Computed values

Formula & Symmetry & Case & Method & Result & measured \\
\hline
Mg5Se4Te & I-4m2 & - & PET-OMat-S (machine-learned potential) & elastic stiffness constant C$_{44}$ 19.86 GPa; ν$_{VRH}$ 0.345; v$_L$ (polycrystal) 4.301 km/s; S-wave velocity of the polycrystalline material 2.092 km/s; Debye characteristic temperature from elastic data 229.4 K & - \\
stannite Cu$_2$HgSnSe$_4$ & I$\bar{4}$2m & - & WC & volume per atom 24.9 Å^3/atom & volume 24.25 Å³/atom (diffraction) \\
RbCuAl$_2$O$_4$ & P$\bar{6}$m2 & at 9 GPa & PBE & DOS within ~0.2 eV of E$_F$ 0.151 states/eV per atom & - \\
ZrSi$_2$C$_3$ & P3m1 & on the lattice of TiSi2C3 & LDA & computed minimum direct energy gap 0.705 eV & - \\
CeOTe & F$\bar{4}$3m & - & MACE-MPA-0 (machine-learned potential) & lowest optical-branch frequency at the BZ center (negative for an imaginary mode) -136.9 cm⁻¹ & - \\
wolframite-type ScTaO$_4$ & P2/c & - & RPBE & computed minimum direct energy gap 4.189 eV & - \\
Pb$_3$ZrTi$_2$O$_9$ & Pmm2 & +1% biaxial strain in the (001) plane & HSE06 & computed energy gap 3.37 eV & - \\
NiSi & Pm$\bar{3}$m & on the lattice of NiGa & PBE & K$_0$ 114 GPa & unstrained NiSi (Pnma): bulk modulus 165 GPa (powder, 300 K, synchrotron X-ray diffraction in a diamond anvil cell) \\
LaSmCuO$_4$ & I4mm & - & MACE-MPA-0 (machine-learned potential) & volume per atom 14.0 Å^3/atom & - \\
Sb$_2$Te$_3$ & R$\bar{3}$m & +1% biaxial strain in the (0001) plane & r2SCAN+D3(BJ) & computed energy gap 0.00 eV & unstrained Sb2Te3 (tetradymite, R-3m): band gap 0.3 eV (298 K) \\
Y$_6$InC$_2$Pb & P4/mmm & - & revPBE & Fermi-level density of states 0.324 states/eV per atom & - \\
TiAl & P$\bar{6}$m2 & - & PBE & lowest optical-branch frequency at the BZ center (negative for an imaginary mode) 179.8 cm⁻¹ & - \\
Ti2MoW3Al10 & P4mm & - & LDA & density 7.123 g cm⁻³; avg. NN distance r$_{NN}$ 2.683 Å; lattice parameter a 3.793 Å; c lattice constant 16.41 Å; mean bond length between the Mo site and its 12 nearest neighbours 2.768 Å & - \\
Fe$_2$GaAl & P4/mmm & - & r2SCAN & total magnetic moment per atom 0.98 μB per atom & - \\
In3Ga5TeSe7 & Cm & +0.8% biaxial strain in the (100) plane & PBE+D4 & computed minimum direct energy gap 0.306 eV & - \\
TaVN$_2$ & P$\bar{6}$ & +1.5% uniaxial strain along [0001] & rev-vdW-DF2 & elastic strain energy 4.132 meV/atom; uniaxial stress (+ tensile, − compressive) 8.633 GPa & - \\